Calculated properties

SCAN predicts that rhombohedral LaAlO3 in R-3c has a V/N of 11 Å³/atom. In the lab, it shows a volume of 10.85 Å³/atom (diffraction).